Simulation summary

formula & symmetry & measured & method & volume per atom [Å^3/atom] \\
\hline
NbO & Pm$\bar{3}$m & volume 12.44 Å³/atom (diffraction) & PBEsol & 12.3 \\
CrZrN$_2$ & P4/mmm & - & LDA & 10.3 \\
B2 AlCo & - & - & optB88-vdW & 11.7 \\
Ba2Ni2OS2F2 & I4/mmm & - & PBEsol & 16.2 \\